{"formula": "monoclinic SnAsS3", "sg": "C2/m", "xc": "r2SCAN+rVV10", "CBM effective mass [m_0]": 0.26}
{"formula": "orthorhombic La4GePTe2", "sg": "Cmmm", "xc": "HSE06", "remark": "doubtful: it includes the strain energy of another functional's geometry", "ΔE relative to the P2/m configuration [meV atom⁻¹]": 104.0}
{"formula": "CdBiAsO5", "sg": "P-1", "case": "+3% biaxial strain in the (001) plane, other dimensions held", "xc": "HSE06", "theoretical minimum direct band gap [eV]": 4.591}
{"formula": "tetragonal barium titanium oxide", "sg": "P4mm", "xc": "HSE06", "theoretical minimum direct band gap [eV]": 3.770, "measured": "smallest direct gap = 3.05 eV (tetragonal, single crystal, 298 K, from k^2 extrapolation, optical absorption edge)"}
{"formula": "CaGe4O9", "sg": "C2", "case": "+1% biaxial strain in the (010) plane", "xc": "G0W0+BSE", "n(589 nm) with excitonic effects": 1.859}
{"formula": "monoclinic Ag2UBa2S5", "sg": "C2/m", "xc": "PET-OMat-S+D3(BJ) (machine-learned potential)", "G_VRH [GPa]": 23.80, "E_Hill [GPa]": 61.78, "Poisson's ratio (Hill)": 0.298, "polycrystalline longitudinal sound velocity [km s⁻¹]": 3.724, "polycrystalline transverse sound velocity [km s⁻¹]": 1.998, "Debye temperature from elastic constants [K]": 227.9}
{"formula": "orthorhombic TaSi3C4", "sg": "Amm2", "xc": "r2SCAN", "bulk modulus [GPa]": 211}
{"formula": "NbTa5Mo6", "sg": "Immm", "case": "at 9 GPa", "xc": "r2SCAN", "longest center-to-vertex distance in the Nb coordination polyhedron [angstrom]": 2.750, "relative volume variation [%]": -3.495}
{"formula": "triclinic GaAlP2Te4Se4", "sg": "P1", "case": "uniaxial [100] strain of +0.5%", "xc": "MACE-MPA-0 (machine-learned potential)", "cell volume per atom [Å^3/atom]": 31.5}
{"formula": "C4H8I4Sn", "sg": "P-421c", "case": "+0.5% biaxial strain in the (110) plane", "xc": "optPBE-vdW", "cell volume per atom [Å^3/atom]": 19.7, "measured": "unstrained C4H8I4Sn (P-421c): volume = 19.25 Å³/atom (298 K, diffraction)"}
{"formula": "KYHfTiO6", "sg": "F-43m", "case": "at 4 GPa", "xc": "QSGW", "theoretical bandgap [eV]": 4.93}
{"formula": "cubic NiLa3O", "sg": "Pm-3m", "xc": "MVS", "theoretical bandgap [eV]": 0.00}
{"formula": "monoclinic TiZrHf4N4O6", "sg": "Cm", "xc": "r2SCAN", "length of lattice vector a [angstrom]": 10.38, "unit-cell edge length b [angstrom]": 3.985, "cell length c [angstrom]": 10.47, "calculated density [g cm⁻³]": 7.709, "average nearest-neighbor distance [angstrom]": 2.052, "interaxial angle β in the conventional cell [°]": 90.58}
{"formula": "tetragonal MgZnSiAl2", "sg": "I4mm", "case": "uniaxial [110] strain of +3%", "xc": "TASK", "electronic density of states near the Fermi level (within about 0.2 eV) [states/eV per atom]": 0.266}
{"formula": "orthorhombic AgCs3Ge4", "sg": "Pmmn", "xc": "PBEsol", "bulk modulus [GPa]": 18}
{"formula": "tetragonal Ru6W2SiGe3", "sg": "I4mm", "xc": "TM", "remark": "doubtful: it includes the strain energy of another functional's geometry", "ΔH_f [eV/atom]": -0.32}
{"formula": "EuNiSn3", "sg": "I4mm", "xc": "r2SCAN", "cell volume per atom [Å^3/atom]": 23.9}
{"formula": "trigonal Lu3PBi2", "sg": "P-3m1", "case": "-2.25% isotropic strain within the (0001) plane", "xc": "PBEsol", "electronic density of states near the Fermi level (within about 0.2 eV) [states/eV per atom]": 0.280, "energy difference ΔE with respect to the unstrained lattice [meV atom⁻¹]": 8.452, "average in-plane stress (σ_xx + σ_yy)/2 (tensile > 0) [GPa]": -2.306}
{"formula": "trigonal MoW2SiC4", "sg": "P3m1", "case": "P3m1 chemical order, 10% hetero-pairs", "xc": "LAK", "electronic density of states near the Fermi level (within about 0.4 eV) [states/eV per atom]": 0.474}
{"formula": "TaMnPt6", "sg": "P4/mmm", "xc": "HSE06", "remark": "doubtful: it includes the strain energy of another functional's geometry", "ΔH_f [eV/atom]": -0.81}
{"formula": "rhombohedral MoNbSe4", "sg": "R3m", "case": "at 8 GPa", "xc": "r2SCAN+D3(BJ)", "electronic density of states near the Fermi level (within about 0.4 eV) [states/eV per atom]": 0.352}
{"formula": "tetragonal Pb3PdSr", "sg": "I4mm", "xc": "HSE06", "theoretical bandgap [eV]": 0.00}
{"formula": "hexagonal Al2Sc2BaO7", "sg": "P6_3/m", "case": "at 4.5 GPa", "xc": "HSE06+BSE", "binding energy E_b of the lowest-energy direct exciton [eV]": 1.382, "first bright exciton energy E_X [eV]": 5.530, "n(589 nm) with excitonic effects": 1.854}
{"formula": "orthorhombic Al8Ni2Rh4PtIr", "sg": "Imm2", "xc": "BEEF-vdW", "electronic density of states near the Fermi level (within about 0.4 eV) [states/eV per atom]": 0.457}